We ran a hybrid's calculation of manganese's light (HSE06 ΔSCF on r2SCAN+U's structure, scaled to measurement) on Mg3Ca3Ag4Li2F18 (P4/mmm) (ion: Mn2+) and found that its Mn²⁺ emission energy is 2.23 eV.
When Mg3Al2Si3O12 (Ia-3d) is calculated with a hybrid's calculation of manganese's light (HSE06 ΔSCF on r2SCAN+U's structure, scaled to measurement), the Mn²⁺ emission energy is 2.16 eV.
We ran a hybrid's calculation of manganese's light (HSE06 ΔSCF on r2SCAN+U's structure, scaled to measurement) on CdMg2S3 (P3m1) and found that its Mn²⁺ emission energy is 1.89 eV.
We ran a hybrid's calculation of manganese's light (HSE06 ΔSCF on r2SCAN+U's structure, scaled to measurement) on calcium silicofluoride (R-3) (ion: Mn2+) and found that its Mn²⁺ emission energy is 2.55 eV.
When Al2Ca3Na2F14 (I213) is calculated with a hybrid's calculation of manganese's light (HSE06 ΔSCF on r2SCAN+U's structure, scaled to measurement), the Mn²⁺ emission energy is 2.46 eV.
We ran a hybrid's calculation of manganese's light (HSE06 ΔSCF on r2SCAN+U's structure, scaled to measurement) on Ta2Zn4O9 (P-3c1) (ion: Mn2+) and found that its Mn²⁺ emission energy is 1.66 eV.
When MgRb2B2O5 (C2) is calculated with a hybrid's calculation of manganese's light (HSE06 ΔSCF on r2SCAN+U's structure, scaled to measurement), the Mn²⁺ emission energy is 2.07 eV.
We ran a hybrid's calculation of manganese's light (HSE06 ΔSCF on r2SCAN+U's structure, scaled to measurement) on Ag2Cd2P3S9 (C2) and found that its Mn²⁺ emission energy is 1.61 eV.